{"formula": "ottemannite (tin sesquisulfide)", "xc": "HSE06", "calculated direct band gap [eV]": 1.720}
{"formula": "IrMnNiV", "sg": "No. 47", "case": "+2% uniaxial strain along [100], other dimensions held", "xc": "PBEsol+SOC", "remark": "doubtful", "density of electronic states g(E) within roughly 0.2 eV on either side of the Fermi level [states/eV per atom]": 0.997, "maximum local spin moment [Bohr magnetons]": 2.621, "magnitude of the largest atomic orbital magnetic moment [Bohr magnetons]": 0.034}
{"formula": "Al5As3PSb", "sg": "No. 44", "xc": "PBEsol", "remark": "doubtful", "average electronic part of the relative permittivity": 9.873, "n_∞ (orientational average)": 3.142}
{"formula": "C2NbSe4Ta3", "sg": "No. 8", "xc": "HSE06+D3(BJ)", "volume per atom [Å^3/atom]": 16.2}
{"formula": "AgAu2TeSe3Br", "sg": "Cm", "xc": "HISS", "remark": "doubtful: it includes the strain energy of another functional's geometry", "enthalpy of mixing ΔH_mix from the R3m end members Ag3TeSe3Br and Au3TeSe3Br [meV/atom]": -2.888}
{"formula": "Ba4Zn", "sg": "No. 87", "xc": "r2SCAN", "heat of formation [eV atom⁻¹]": -0.08}
{"formula": "AlBaGaO4", "sg": "No. 1", "xc": "PBEsol", "bulk modulus B_0 [GPa]": 78}
{"formula": "ordered GeS0.5Te0.5", "sg": "No. 8", "case": "+0.5% biaxial strain in the (001) plane", "xc": "PET-MAD-S 1.6 (machine-learned potential)", "remark": "doubtful: it relaxed to a cell whose proportions differ from the given one's by over 8%", "directionally averaged lattice thermal conductivity κ_L at 300 K [W/m·K]": 1.659, "average lattice thermal conductivity of the isotopically pure crystal at 300 K [W/m·K]": 1.674}
{"formula": "MgAg2GeSe4", "sg": "I-4", "xc": "r²SCAN+D3(BJ)-ATM", "effective mass of electrons [m0]": 0.14}
{"formula": "Al6N5P", "sg": "No. 157", "case": "+1.2% biaxial strain in the (0001) plane", "xc": "HSE06+BSE", "index of refraction n at a wavelength of 589 nm accounting for electron-hole attraction": 2.442}
{"formula": "FrScTe2", "sg": "No. 194", "xc": "WC", "hole eff. mass (directional harmonic avg.) [m0]": 0.342}
{"formula": "Y2ScZrP4", "sg": "P2/m", "xc": "rev-vdW-DF2", "remark": "doubtful: it includes the strain energy of another functional's geometry", "heat of formation [eV atom⁻¹]": -1.62}
{"formula": "Pb2In2STe4", "sg": "R3m", "case": "on the lattice of Pb2Bi2STe4", "xc": "HSE06", "calculated E_gap [eV]": 0.00}
{"formula": "calcium titanate-type magnesium aluminum oxide", "case": "+2.25% uniaxial strain along [100]", "xc": "PET-OMAD-S (machine-learned potential)", "energy relative to the unstrained structure [meV/atom]": 5.804, "uniaxial tensile stress (negative in compression) [GPa]": 9.449}
{"formula": "PbTiO3", "sg": "P21/m", "case": "+3% biaxial strain in the (100) plane, other dimensions held", "measured": "unstrained PbTiO3 (P4mm): static permittivity 190 (298 K)", "xc": "PBEsol", "ε(0)": 31.2}
{"formula": "Rb4AlGa3Si2Ge2", "sg": "Imm2", "xc": "HSE06", "heat of formation [eV atom⁻¹]": -0.12}
{"formula": "Mg2GaSn", "sg": "I4/mmm", "xc": "HISS+SOC", "density of electronic states g(E) within roughly 0.2 eV on either side of the Fermi level [states/eV per atom]": 0.370, "mean magnitude of the group velocity on the Fermi surface [10⁵ m/s]": 13.84}
{"formula": "Cd5Zn3Se4Te4", "sg": "R3m", "xc": "MACE-MPA-0 (machine-learned potential)", "volume per atom [Å^3/atom]": 30.9}
{"formula": "LaY2NC2", "sg": "P-3m1", "case": "+2% biaxial strain in the (0001) plane, other dimensions held", "xc": "PBEsol", "calculated E_gap [eV]": 0.00}
{"formula": "Ba2CoCu2O2S2", "sg": "No. 139", "measured": "a = 4.064, c = 18.887 Å (298 K, time-of-flight neutron powder diffraction)", "xc": "PBEsol", "cell parameter a [Å]": 3.860, "unit-cell edge length c [Å]": 19.76, "crystal density [g/cm³]": 6.283, "mean nearest-neighbour distance [Å]": 2.296, "minimum first-shell coordination distance d_min of O [Å]": 1.930, "d_max from O to its first coordination shell [Å]": 1.930}
{"formula": "As2BiLa3", "sg": "No. 164", "xc": "r2SCAN", "density of electronic states g(E) within roughly 0.2 eV on either side of the Fermi level [states/eV per atom]": 0.105}
{"formula": "La3S4Sc", "sg": "No. 65", "xc": "r²SCAN+SOC", "volume per atom [Å^3/atom]": 23.6}
{"formula": "Cd2HgMgS4", "sg": "No. 121", "case": "-1% biaxial strain in the (001) plane", "xc": "mBEEF", "energy relative to the unstrained structure [meV/atom]": 1.064, "average in-plane stress (tensile positive) [GPa]": -0.566}
{"formula": "BrCdCl5KSb", "sg": "No. 1", "xc": "r2SCAN", "ε(0)": 12.2}